rhombohedral germanium(II) sulfide (GeS) (No. 160) / GW (G0W0 from PBE) (remark: doubtful: the step to a band edge, which was taken from another method's bands, may not hold here) / calculated lowest direct band-gap energy E_dir 0.265 eV [experiment: GeS (Pnma): smallest direct gap = 1.59 eV (single crystal, 295 K, photoreflectance)]
rocksalt lead monoselenide (No. 225), under uniaxial strain of +2.4% in the [001] direction / GFN1-xTB (tight binding) / cell volume per atom 26.6 Å^3/atom [experiment: unstrained PbSe (Fm-3m): volume = 28.71 Å³/atom (diffraction)]
trigonal YAlNAs (No. 156) / DFT (PBEsol) / hole conductivity effective mass (directional harmonic mean) 0.302 mₑ
L12 Pt3Lu / r2SCAN meta-GGA / average DOS within approximately ±0.2 eV of the Fermi level 0.671 states/eV per atom / mean Fermi speed 4.153 10⁵ m/s
tetragonal ScTiN2 (No. 123) / SCAN / average DOS within approximately ±0.4 eV of the Fermi level 0.276 states/eV per atom / enthalpy of mixing ΔH_mix from the Fm-3m end members TiN and ScN 35.35 meV atom⁻¹
tetragonal Ta3HfC4 (No. 139), constrained to the Ta3NbC4 lattice / DFT (PBEsol) / avg. NN distance rNN 2.217 Å / mean distance between the hafnium site and the 6 closest atoms 2.225 Å
fluorite-type PtGa2 (Fm-3m), on the lattice of PtAl2 / DFT (PBE) / average DOS within approximately ±0.2 eV of the Fermi level 0.383 states/eV per atom / mean Fermi speed 10.52 10⁵ m/s
ScInN2 (P3m1) / GW (G0W0 from PBE) / calculated lowest direct band-gap energy E_dir 1.873 eV